{"formula": "V-Cu-Al compound VCuAl", "sg": "P4/nmm, #129", "case": "-1% isotropic strain within the (100) plane", "xc": "r2SCAN", "volume per atom [A^3/atom]": 13.1}
{"formula": "Cu2ZnSnS4", "sg": "Ama2", "xc": "r2SCAN", "volume per atom [A^3/atom]": 20.0, "experimental value": "Cu2ZnSnS4 (I-4): volume 20.02 Å³/atom (293 K, diffraction)"}
{"formula": "ordered W0.75Mo0.25O3", "sg": "I4mm, #107", "case": "under 6 GPa", "xc": "r2SCAN", "volume per atom [A^3/atom]": 13.6}
{"formula": "NiPtCuAl3", "sg": "Pmm2", "case": "at 5 GPa", "xc": "SG4", "volume per atom [A^3/atom]": 15.2}